Computed values

compound	space group	theory	remark	result	measured
Sr2AuO2I	R-3m	MACE-MPA-0 (machine-learned potential)	-	lowest optical phonon at the zone centre (negative if imaginary) 43.03 cm⁻¹	-
TiPtNi2	P4/mmm, No. 123	HSE06	-	elastic Debye temperature 441.7 K	-
C2HgN2	I-42d, No. 122	rVV10	without LO-TO splitting	highest zone-center phonon frequency 2188 cm-1	highest zone-centre phonon = 2194 cm⁻¹ (infrared spectroscopy)
GaAlAsBi	R3m, No. 160	PBEsol	-	density of states within about 0.2 eV of the Fermi level 0.077 states/eV per atom	-